Simulation summary

As measured, Ta2N (P-31m) has a formation enthalpy of -270.7 kJ/mol, or -0.9352 eV/atom (298.15 K, combustion bomb calorimetry). r2SCAN+rVV10 predicts that hexagonal ditantalum nitride (P-31m, #162) has a formation energy per atom of -1.09 eV atom⁻¹.